First-principles data

Calculations on cubic HfO4Si [F-43m] (at 1.5 GPa) with PBEsol yield a static permittivity of 4. Experimentally, HfO4Si (I41/amd) at ambient pressure has a static permittivity of 9.71 (powder, LCR meter at 1 MHz).